How well do first-principles methods describe Rb2PuCl5 (Pnma)?

### Volume
| source | value | notes |
|---|---|---|
| lab | 29.81 Å³/atom | diffraction |
| r2SCAN+U | 30.19 Å³/atom | calculated |
| r2SCAN+rVV10 | 28.96 Å³/atom | calculated |